How well do first-principles methods describe MoHC2O3Cl6 (P-1)?

Volume: lab: 19.58 Å³/atom (100 K, diffraction) | calculated: r²SCAN+U+rVV10 19.42 Å³/atom